First-principles data

When InTe (I4/mcm) is measured, the thermal conductivity is 1 W/(m K) (300 K) and the thermal conductivity is 1.2 W/(m K) (single crystal, along c, 300 K, less the electrons' part, PPMS thermal transport option). Within r²SCAN+D3(BJ), InTe (R-3m) (remark: doubtful) is found to have a relative permittivity εr (electronic contribution, averaged over directions) of 8.450, a directionally averaged lattice thermal conductivity κL at 300 K of 5.374 W/mK, a phonon thermal conductivity perpendicular to the c-axis at 300 K of 7.430 W/mK, a κL along the c axis at 300 K of 1.260 W/mK, an isotropic average of the lattice thermal conductivity tensor at 300 K in the absence of isotopic disorder of 5.449 W/mK and a n∞ (orientational average) of 2.907.

Within PET-MAD-S 1.6 (machine-learned potential), CaGaAlS₄ (Cmcm) is found to have a Voigt–Reuss–Hill shear modulus of 18.61 GPa, a polycrystalline Young's modulus (Hill) of 50.47 GPa, a Poisson's ratio (Hill) of 0.356, a polycrystalline P-wave velocity of 5.489 km/s, a transverse elastic wave velocity in the polycrystal of 2.598 km/s and a ΘD (elastic) of 306.9 K.

Within MS-PBEl, ZrTi2C (C2/m) is found to have a density of states N(E) averaged over approximately EF ± 0.4 eV of 0.893 states/eV per atom.

Within r2SCAN, Li2ZnSiS4 (I-42m) is found to have a frequency of the lowest Γ-point optical mode (negative values denote imaginary frequencies) of 113.4 cm-1, a relative permittivity εr (electronic contribution, averaged over directions) of 4.402, a n∞ (orientational average) of 2.098 and an extraordinary minus ordinary refractive index of -0.134.

Within DD-r²SCANH, Sr₅MgS₆ (C2/m) (under uniaxial strain of +2.4% in the [010] direction, other dimensions fixed) is found to have a calculated smallest valence-to-conduction band gap at the same k-point of 4.842 eV.

In experiments on ScN (Fm-3m), the formation enthalpy is -75 kcal/mol (298 K). Within LDA, rock salt ScN is found to have a formation energy per atom of -2.34 eV per atom.

Within HSE06, FeNiAs (P-62m) (remark: not the ground state) is found to have a calculated VBM–CBM gap of 0.00 eV.

RuO2 (P42/mnm) (+1.5% uniaxial strain along [100]) was studied in r2SCAN, where its electron-phonon coupling constant λ equals 0.645 and its conduction-electron mean free path at 300 K equals 5.389 nm.